DFT results

[RPBE] Er7Ni2Te2 in Imm2, (011) surface: ΔE_H (RPBE) = -0.67 eV
[r2SCAN] cubic pyrochlore cadmium pyroniobate: atomic volume = 13 Å^3/atom; vs experimental value: volume 12.67 Å³/atom (diffraction)
[r2SCAN] orthorhombic Ba2ZnSb2 in #72: enthalpy of formation = -1.1 eV atom⁻¹
[r2SCAN] LaGdO2 in R-3m, (10-11) surface: electron work function = 2.6 eV
[r2SCAN+rVV10] rhombohedral HgSn(BO3)2 in #148: atomic volume = 11 Å^3/atom
[QSGW with the vertex] orthorhombic silicon monoselenide in #36: Eg (QSGW with vertex corrections) = 1.50 eV, minimum direct band gap from QSGW with vertex corrections = 1.59 eV
[r2SCAN] Ho2S3 in Pnma: enthalpy of formation = -2.4 eV atom⁻¹
[DD-RSH-CAM with spin-orbit coupling] perovskite barium stannate: computed E_gap = 3.7 eV; vs experimental value: band gap 3.1 eV (perovskite)
[r2SCANh] monoclinic Ag4Ga3Sb(SO4)8 in #12: net magnetic moment μ = 0.0 μB per atom
[r2SCAN] tetragonal BaZnAsF(102) slab in #129: ΔE_ads of undissociated H2 at the r²SCAN level = -0.09 eV
[HSEsol] Cu2BeSnTe4 in I-4: atomic volume = 26 Å^3/atom
[r2SCAN+rVV10] Ti4CN2 in Cmcm, (001) surface: E_surf = 2.4 J m⁻²
[r2SCAN] triclinic La5Te7(12-1) slab in #2: ΔE_ads of undissociated H2O at the r²SCAN level = -0.86 eV
[r2SCAN] tetragonal Ti4GaSi7(116) slab in #119: E_surf = 1.7 J m⁻²
[r2SCAN+rVV10] tetragonal BaCuTe2(001) slab in #129: electron work function = 4.9 eV
[r2SCAN] tetragonal Li2BaSiS4 in #121: ρ = 2.90 g/cm^3, decomposition energy (negative if stable) = -9 meV/atom, E_coh per atom = 4.31 eV atom⁻¹
[r2SCAN+rVV10] BaSrYWO6 in P-1: Wulff shape elongation = 1.04, ECS flatness = 1.01, Wulff area fraction of the main facet family = 14 %, ⟨γ⟩_Wulff = 1.34 J m⁻², formation energy of a 5 nm nanoparticle = -3.010 eV atom⁻¹, equilibrium morphology sphericity = 0.95
[PBEsol] pyrochlore iridate Y2Ir2O7: enthalpy of formation = -2.2 eV atom⁻¹
[RPBE] Ti4SiN2 in P63/mmc, (10-11) surface, slab: large: ΔE_H (RPBE) = -1.06 eV
[r2SCAN] cubic KAuBr3 in #221: shear modulus μ = 13 GPa, Young's modulus = 35 GPa
[r2SCAN+rVV10] RbYBr4 in C2/c, (100) surface: E_surf = 0.1 J m⁻²
[the RPA on formation and cohesion (on r2SCAN's orbitals)] antifluorite Mg2Ge in Fm-3m: RPA formation energy = -0.38 eV atom⁻¹, RPA cohesive energy = 2.58 eV atom⁻¹; vs experimental value: formation enthalpy -120 kJ/mol (most negative of the published measurements)
[G0W0@r2SCAN, with the vacuum from r2SCAN] margarosanite (Ca2PbSi3O9), (001) facet: EA (G0W0, most stable surface) = 1.18 eV, G0W0 ionization potential of the most stable surface = 8.26 eV
[r2SCAN] orthorhombic ScTi2O5 in #63: atomic volume = 12 Å^3/atom